DFT results

GGA-PBEsol run on NbRuIrCo (Pmmm, no. 47), +1.6% biaxial (001) strain at constant perpendicular cell length (remark: without LO-TO splitting) finished: highest Γ-point phonon frequency = 191 cm⁻¹
r2SCAN+D3(BJ)-ATM run on L21 TiCu2Al, +1% isotropic strain within the (110) plane finished: volume per atom = 13.4 Å³ per atom; vs measured: unstrained TiCu2Al (Fm-3m): volume = 13.66 Å³/atom (diffraction)
PET-OMAD-S+D3(BJ) (machine-learned potential) run on Mg2Al2Te4Se (P-3m1, no. 164), under uniaxial strain of +1% in the [1-100] direction finished: volume per atom = 26.7 Å³ per atom
r2SCAN+rVV10 run on Cu2O (Fd-3m) finished: volume per atom = 24.2 Å³ per atom; vs measured: Cu2O (Pn-3m): volume = 12.96 Å³/atom (diffraction)
GGA-PBEsol run on TiTa2W3 (P4/mmm, no. 123) finished: volume per atom = 16.2 Å³ per atom
r2SCAN+SOC run on Ba2N2H (C2/c, no. 15), -1% isotropic strain within the (001) plane finished: average DOS within approximately ±0.2 eV of the Fermi level = 0.374 states/eV per atom, strain energy per atom = 0.563 meV/atom, ⟨σ∥⟩ (tension positive) = -0.496 GPa
r²SCAN run on ScZrRuCu (F-43m, no. 216) (remark: doubtful) finished: mean Fermi velocity ⟨vF⟩ = 4.609 10⁵ m/s
r²SCAN run on BaPtZn2 (R-3m, no. 166) (remark: without LO-TO splitting) finished: highest Γ-point phonon frequency = 185 cm⁻¹